Simulation summary

| crystal | space group | case | experiment | functional | remark | result |
|---|---|---|---|---|---|---|
| Ti2MoAl | P4/mmm | - | - | PET-OMat-S (machine-learned potential) | - | bulk modulus 130 GPa |
| MgF2 (magnesium fluoride) | Fd-3m | - | MgF2 (P42/mnm): band gap = 12.2 eV | DFT-PBEsol | - | calculated band gap 6.64 eV |
| CdSnO3 (cadmium metastannate) | P21/m | uniaxial strain ∥ [010]: -2.25%, transverse dimensions constant | - | r²SCAN+D3(BJ) | without LO-TO splitting | highest zone-center phonon 704 cm-1 |
| Ba2CaNbO6 | C2/m | -4.5% uniaxial strain along [100] | - | DFT-HSE06 | - | volume 15.0 Å³/atom |
| Al5Sb3Se3 | Pmm2 | - | - | r²SCAN+SOC | - | volume 28.4 Å³/atom |
| Ba2Ag3P | Pmm2 | - | - | DFT-r2SCAN | - | resistivity at 300 K 39.8 μΩ cm |
| SnTiGe2Te2 | P4mm | - | - | DFT-PBEsol | - | bulk modulus 73 GPa |
| YPd2Cd | P63/mmc | pressure: 9 GPa | - | DFT-PBEsol | - | lowest optical phonon at the zone centre (negative if imaginary) 61.25 cm⁻¹ |
| Na2SrSnCl6 | R3 | - | - | DFT-r2SCAN | without LO-TO splitting | highest zone-center phonon 221 cm-1 |
| orthorhombic NiGe | Pnma | -3% uniaxial strain along [010] | unstrained NiGe (Pnma): volume = 13.40 Å³/atom (diffraction) | SevenNet-0 (machine-learned potential) | - | volume 13.6 Å³/atom |
| CuCo2Al3 | P4/mmm | - | - | DFT-PBEsol | - | lowest optical phonon at the zone centre (negative if imaginary) 136.8 cm⁻¹ |
| AgCr4NiSe8 | F-43m | - | - | PET-OMat-S (machine-learned potential) | - | formation energy -0.43 eV/atom |
| NaAgTe | P63/mmc | - | - | SevenNet-0 (machine-learned potential) | - | formation energy -0.55 eV/atom |
| ZnCrO3 | R-3 | - | - | DFT-r2SCAN | - | lowest optical phonon at the zone centre (negative if imaginary) 121.2 cm⁻¹ |
| Ta3Mn3Ir3Al2Tl | Imm2 | - | - | TM | doubtful: the gap is so narrow that the bands may be inverted | hole mass (harmonic mean over directions) 0.385 m_e |
| BeSiSb2 | I-42d | - | - | DFT (LDA) | - | volume 23.5 Å³/atom |